First-principles data

r²SCAN+rVV10 predicts that C10H10CuN2O6P2 [P-1] has a Cu magnetic moment of 0.68 μB. r²SCAN+U gives AgMnCrCl6 [P-31c] a Mn magnetic moment of 4.49 μB and a Cr magnetic moment of 2.78 μB. DFT (r2SCAN) predicts that Rb2MnFeH6 [P-3m1] has a Mn magnetic moment of 3.65 μB and a Fe magnetic moment of 0.43 μB. DFT (r2SCAN) gives LiCaPuF8 [C2] a Pu magnetic moment of 2.69 μB. r²SCAN+rVV10 gives KZnPuTe3 [Cmcm] a Pu magnetic moment of 4.97 μB. r²SCAN+rVV10 predicts that Ce2AgBr8 [C2/m] has an Ag magnetic moment of -0.18 μB and a Ce magnetic moment of 0.81 μB. DFT (r2SCAN) predicts that MnCo3 [Pmmn] has a Mn magnetic moment of 3.38 μB. In experiments on Co0.75Mn0.25 (alloy, Fm-3m), the ordered moment is 0.21 μB (for Mn, average moment). DFT (r2SCAN) gives La2MgZn2 [P4/mbm] a La magnetic moment of 0.17 μB, a Mg magnetic moment of 0.05 μB and a Zn magnetic moment of 0.05 μB. DFT (r2SCAN) predicts that BaPaUO6 [P-31c] has a U magnetic moment of 0.89 μB. DFT (r2SCAN) predicts that MnAu4 [Immm] has a Mn magnetic moment of 4.22 μB. In experiments on MnAu4 (I4/m), the ordered moment is 4.15 μB (for Mn). DFT (r2SCAN) gives CeTcIrSi2 [I-4m2] a Ce magnetic moment of 0.84 μB. DFT (r2SCAN) predicts that EuAg [Pnma] has a Eu magnetic moment of 6.93 μB. r²SCAN+U gives Ac2BiNiO6 [C2/m] a Bi magnetic moment of -0.09 μB and a Ni magnetic moment of 1.59 μB. r²SCAN+U gives Cs3K3CoF8 [C2/m] a Co magnetic moment of 2.67 μB. DFT (r2SCAN) predicts that BaSr2TcO6 [Pc] has a Tc magnetic moment of 0.53 μB. DFT (r2SCAN) predicts that NaTl3Tc2O8 [C2/m] has a Tc magnetic moment of 0.40 μB. DFT (r2SCAN) gives Ta6MoFe5 [Cmmm] a Mo magnetic moment of -0.07 μB. r²SCAN+U gives Ti3VSb2(PO4)6 [R3] a V magnetic moment of 2.24 μB. r²SCAN+U+rVV10 predicts that CsSrMnCl6 [C2] has a Mn magnetic moment of 3.77 μB. r²SCAN+U+rVV10 gives TlAgCoCl4 [I-4] a Co magnetic moment of 2.60 μB and a Cl magnetic moment of 0.05 μB. DFT (r2SCAN) gives Ce2PoO2 [I4/mmm] a Ce magnetic moment of 0.93 μB. DFT (r2SCAN) gives MnAu6Al [I4/mmm] a Mn magnetic moment of 4.11 μB. DFT (r2SCAN) predicts that ZrCrRuAl [F-43m] has a Zr magnetic moment of -0.13 μB, a Cr magnetic moment of 3.11 μB and an Al magnetic moment of -0.06 μB. DFT (r2SCAN) gives Fe6Si [R-3m] a Si magnetic moment of -0.11 μB. DFT (r2SCAN) gives VFe4Ga [Cmmm] a V magnetic moment of -1.50 μB and a Ga magnetic moment of -0.05 μB. r²SCAN+U gives Ag4Cu2F9 [C2/c] a Cu magnetic moment of 0.78 μB. DFT (r2SCAN) predicts that LaCoSn3 [Cmmm] has a Co magnetic moment of 0.93 μB. DFT (r2SCAN) predicts that CrMn5Co6 [Immm] has a Cr magnetic moment of -1.96 μB. DFT (r2SCAN) gives Rb2RhCl2F4 [I4/mmm] a Rh magnetic moment of 0.61 μB and a F magnetic moment of 0.06 μB. DFT (r2SCAN) predicts that ScAm6O12 [R-3] has an Am magnetic moment of 5.02 μB. DFT (r2SCAN) predicts that VNi7 [Fm-3m] has a V magnetic moment of -0.57 μB. r²SCAN+U predicts that Li5VO(PO4)2 [Ibam] has a V magnetic moment of 1.53 μB.